{"formula": "LN-type zinc metastannate", "case": "(11-20) biaxial strain, ε = +1.5%", "xc": "hybrid DFT (HSE06)", "lattice constant a [Å]": 5.317, "lattice constant c [Å]": 14.25, "density [g/cm³]": 6.720, "mean distance to the nearest neighbour [Å]": 2.016, "shortest distance from O to its first shell of neighbours [Å]": 2.002, "longest distance from O to its first shell of neighbours [Å]": 2.375, "measured": "unstrained ZnSnO3 (R3c): a = 5.262, c = 14.003 Å (powder)"}